Ga4AlAsP3Sb (Cm) / DFT-PBEsol / hole effective mass (harmonic mean over directions): 0.288 m_e / excess enthalpy over a mechanical mixture of Cm Ga<sub>4</sub>AlAs<sub>4</sub>Sb and Cm Ga<sub>4</sub>AlP<sub>4</sub>Sb: 0.378 meV per atom
rhombohedral ZrSnGeSi<sub>3</sub>N<sub>8</sub> (R3m) / PET-MAD-S 1.6 (machine-learned potential) / B<sub>0</sub>: 232 GPa
TaC (F-43m), (110) surface, 6.8 Å film / rev-vdW-DF2 / electron affinity (EA): 4.32 eV
cubic Mo (110) surface (Im-3m), 13.4 Å thin film / optB86b-vdW / density of states within about 0.2 eV of the Fermi energy: 0.843 states/eV per atom
M'-type YTaO<sub>4</sub>, neutral missing Ta atom, 24-atom supercell / DFT-PBEsol / net spin magnetic moment per cell: 5 Bohr magnetons / maximum local spin moment: 0.792 Bohr magnetons
rhombohedral InAlPAs (R3m) / DFT-PBEsol / a-axis length: 4.073 angstrom / unit-cell parameter c: 20.09 angstrom / mass per unit volume: 4.277 g/cm3 / mean nearest-neighbor separation: 2.470 angstrom / closest atom–atom distance: 2.442 angstrom
Zr2SSe2Te (Pm), sheet, 1 layer / DFT (LDA) / calculated VBM–CBM gap: 0.00 eV
monoclinic Ge<sub>2</sub>SSe (P2<sub>1</sub>/m), freestanding sheet, layer number N = 1 / LAK / IP: 4.93 eV [experimental value: Ge2SSe (alloy, Pnma): ionisation energy 5.6 eV (XPS)]
hexagonal TaNbC<sub>2</sub> (P-6m2), Ru at the Ta position (site 1 of 2), 1 out of 9 / DFT-PBE / density of states within about 0.4 eV of the Fermi energy: 0.424 states/eV per atom
CrZrO3 (Pnma), N substituting for O (2-fold site), 4.17% N / DFT-r2SCAN (remark: not the ground state) / net spin magnetic moment per cell: 31 Bohr magnetons / maximum local spin moment: 3.656 Bohr magnetons
CsGaS<sub>2</sub>-mC16 (001) surface, 11.0 Å thin film / revPBE+D3(BJ) / IP: 5.19 eV
orthorhombic PbBr<sub>2</sub> (Cmce), freestanding sheet, layer number N = 1 / r2SCAN+rVV10 / cleaving energy: 0.15 J m-2
rock salt ZrC (110) surface, 11.6 Å thin film / DFT-r2SCAN / density of states within about 0.2 eV of the Fermi energy: 0.315 states/eV per atom
rhombohedral Li<sub>4</sub>Mg<sub>2</sub>AuGa (11-20) surface (R3m), 9.2 Å thin film / DFT-PBE (remark: doubtful) / density of states within about 0.2 eV of the Fermi energy: 0.418 states/eV per atom
monoclinic Mg<sub>2</sub>SiGeO<sub>6</sub> (Cm) / SevenNet-0 (machine-learned potential) / B<sub>0</sub>: 105 GPa
monoclinic Ga<sub>5</sub>N<sub>2</sub>P<sub>2</sub>As (Cm), C at the N position (site 1 of 2), 1 out of 6 / DFT (LDA) / density of states within about 0.4 eV of the Fermi energy: 0.089 states/eV per atom
HfZrTiSe6 (Cm), sheet, 1 layer / PBE+D3(BJ) (remark: doubtful) / density of states within about 0.2 eV of the Fermi energy: 0.137 states/eV per atom
SrCaMg4 (P63mc) / DFT-PBEsol / heat of formation: -0.11 eV atom⁻¹
Cd2PCl (P3m1), (11-20) surface, 8.6 Å film / DFT-PBEsol / calculated VBM–CBM gap: 0.88 eV
Nb2MoW3 (P3m1) / PET-MAD-S 1.6 (machine-learned potential) / V/N: 16.6 A^3/atom
monoclinic Ga<sub>5</sub>AlP<sub>5</sub>N (Cm) / DFT-PBE / excess enthalpy over a mechanical mixture of Cm Ga<sub>5</sub>AlN<sub>6</sub> and Cm Ga<sub>5</sub>AlP<sub>6</sub>: 87.06 meV per atom
monoclinic Bi<sub>3</sub>SbS<sub>2</sub>Te<sub>4</sub> (Cm) / PBE0@PBE / calculated VBM–CBM gap: 1.19 eV
trigonal InGa<sub>5</sub>As<sub>2</sub>Sb<sub>4</sub> (P3m1), neutral missing Ga atom (site 4 of 5), 36-atom supercell, referenced to the pure elements / DFT (LDA) (remark: doubtful) / formation energy E<sub>f</sub>: 2.01 eV
tetragonal SrTiO<sub>3</sub> (P4/mmm), Ta at the Ti position, -0.75% biaxial strain in the (001) plane, 1/8 doping / DFT-PBEsol / calculated largest gap near E<sub>F</sub>: 2.008 eV / calculated electronic gap between occupied and empty levels: 0.000 eV [experimental value: undoped SrTiO3 (Pm-3m): band gap 3.2 eV (bulk)]